First-principles data

At the evGW0 level, GaGeP (space group Pmn21) shows a theoretical electronic band gap of 1.6 eV.
At the r²SCAN+D4 level, BNH$_{2}$ (space group #156) shows a theoretical electronic band gap of 6.2 eV.
At the r²SCAN level, cadmium germanium nitride (space group #122) shows an atomic volume of 13 Å³ per atom.
Experiment gives PI3 (hexagonal, P63) a density of 4.18 g/cm³ (X-ray density). According to rev-vdW-DF2, phosphorus triiodide (space group #157) has a density ρ of 3.90 g/cm^3.
At the G0W0 with spin-orbit coupling level, LaSnI5 (space group Cmcm) shows a theoretical electronic band gap of 1.4 eV.
According to r²SCAN, ScCu$_{2}$Si$_{2}$ (space group #139) has a ΔH$_{f}$ of -0.5 eV/atom.
At the r²SCAN level, Li$_{2}$MgAu$_{3}$ (space group #123) shows an electron-phonon resistivity at 300 K of 7 μΩ-cm.
At the PBEsol level, LiRh$_{2}$P (space group #225) shows a mean linear thermal expansion coefficient at 300 K (full QHA, PBEsol) of 13.0 ppm/K and a magnitude ratio of negative to positive mode contributions to the CTE at 300 K (PBEsol) of 0.0 %.
According to r²SCAN, averaged at 300 K, Na$_{2}$SnTeO$_{6}$ (space group #14) has an average hole effective mass of 4.55 m₀.
At the r²SCAN level, NaNbMoB$_{6}$ (space group #160) shows an electron-phonon resistivity at 300 K of 17 μΩ-cm.
At the PBEsol level, FeB-type YPt shows an electrical resistivity anisotropy ratio (max/min) of 1.88, a lowest principal resistivity ρ$_{min}$ at 300 K (phonon scattering only) of 16.71 μΩ-cm, a resistivity of a square wire of width 8 nm at 300 K of 31.9 μΩ-cm, a Drude relaxation time at 300 K of 15.8 fs, a DFT-PBEsol intraband plasma frequency of 3.85 eV and an electron-phonon resistivity at 77 K in the Ziman approximation of 4.01 μΩ-cm.
At the PBE level, Ba$_{4}$Ag$_{3}$ (space group #220) shows an atomic volume of 40 Å³ per atom.
When GaAl3O6 (alloy, R-3c) is measured, the band gap is 7.88 eV (film, XPS energy-loss onset). According to HSE06, GaAl3O6 (space group R3) has a theoretical electronic band gap of 6.9 eV.
According to r²SCAN, Na$_{2}$Sr$_{2}$PbO$_{5}$ (space group #8) has a ΔH$_{f}$ of -2.0 eV/atom.
At the r²SCAN level, Ni$_{5}$PtSnTe$_{2}$ (space group #107) shows an atomic volume of 16 Å³ per atom.
At the r²SCAN+rVV10 level, BaTl$_{4}$Pb$_{4}$ (space group #139) shows a ΔH$_{f}$ of -0.2 eV/atom.